First-principles data

α-copper indium selenide, Zn_In, 1/8 substitution by r²SCAN → a 5.759 angstrom, length of lattice vector c 11.65 angstrom, mean distance between the dopant and its 4 nearest neighbours 2.474 angstrom, volumetric strain based on volume per atom -1.753 %
titanium(IV) carbide (Immm) by GGA-PBE → calculated bandgap energy 0.00 eV
GaAl6P7 (Cm), Hg substituting for Al (site 3 of 6), 1 in 18 by GGA-PBEsol → substitution energy E_sub 2.30 eV
Cr (Im-3m) by WC → DOS near E_F (about ±0.2 eV) 0.701 states/eV per atom, average band velocity magnitude at E_F 5.340 10⁵ m/s
ordered Hf₀.₇₅Ti₀.₂₅O₂ (Immm), (010) slab, 10.1-Å-thick slab by GGA-PBEsol → electron affinity 5.05 eV
WMo2ReS8 (Pm), sheet, 2 layers by PBE+D3(BJ) → cleavage energy 0.59 J m-2
Fe2P-type barium dichloride by GGA-PBEsol → mean atomic volume 28.3 Å³ per atom; vs experiment: BaCl2 (Fm-3m): volume 32.95 Å³/atom (diffraction)
HfZr (P-6m2), (11-20) surface, 4.8 Å film by GGA-PBE → γ_surf 1.72 J m-2
RbH₂ZnOI₃ (Cc) by GGA-PBEsol → CBM effective mass 0.31 mₑ
Ti2SiGe (Pmn21), (100) surface, 9.2 Å film by BLYP → DOS near E_F (about ±0.2 eV) 0.583 states/eV per atom
MoFe₃ (P6₃/mmc) by r²SCAN (remark: doubtful) → DOS near E_F (about ±0.4 eV) 1.073 states/eV per atom, spin polarization ratio near the Fermi energy -56.08 %, maximum local spin moment 1.656 Bohr magnetons
PtCu₂Al₂ (C2/m), (001) slab, 13.4-Å-thick slab by GGA-PBE → average nearest-neighbor distance 2.511 angstrom, slab thickness between the outermost nuclei 11.82 angstrom, shortest nearest-neighbor distance 2.467 angstrom
BeO (P42/mnm), B substituting for Be, 1 in 16 by r²SCAN → substitution energy E_sub 6.85 eV
rutile VO2 (P42/mnm) by GGA-PBE → calculated bandgap energy 0.00 eV; vs experiment: VO2 (monoclinic): band gap 0.6 eV (semiconducting phase, approximate value)
ThCoAu (P6₃/mmc) by LDA → magnetization M 0.24 μB/atom
ordered ZrGe₀.₅Si₁.₅ (C2/m) by LDA (remark: doubtful: it includes the strain energy of another functional's geometry) → formation enthalpy -0.74 eV/atom
K2NaSb (P63mc) by rev-vdW-DF2 (remark: doubtful: it includes the strain energy of another functional's geometry) → formation enthalpy -0.42 eV/atom
GeSi4C (Cm), B substituting for C, 1 in 6 by GGA-PBE → a 12.19 angstrom, b 3.562 angstrom, length of lattice vector c 5.240 angstrom, mean distance between the dopant and its 4 nearest neighbours 2.059 angstrom, volumetric strain based on volume per atom 0.691 %
LiMnPO4 (I-4), (100) surface, 12.1 Å film by LDA → electron affinity 4.41 eV
2H-aluminum monophosphide, V_P[0], simulation box of 36 atoms by r²SCAN (remark: doubtful) → net μ_spin per cell 0.500 Bohr magnetons, maximum local spin moment 0.034 Bohr magnetons
Ba2Sc4HfZrO12 (Pm) by LDA (remark: doubtful: it includes the strain energy of another functional's geometry) → ΔE_mix vs. Pmc21 BaSc₂HfO₆ and Pmc21 BaSc₂ZrO₆ 0.162 meV atom⁻¹
B2 AlRu (Pm-3m) by GGA-PBE → DOS near E_F (about ±0.4 eV) 0.732 states/eV per atom
ordered Zn₀.₂₅Cd₀.₇₅S (P4̄3m), V_Zn[0], simulation box of 32 atoms by GGA-PBEsol (remark: doubtful: the moment doesn't fit the electron count, so bands are partly filled on this k-mesh) → net μ_spin per cell 0.704 Bohr magnetons, maximum local spin moment 0.057 Bohr magnetons
TaW₂Si₆ (C2/m) by r²SCAN → DOS near E_F (about ±0.2 eV) 0.228 states/eV per atom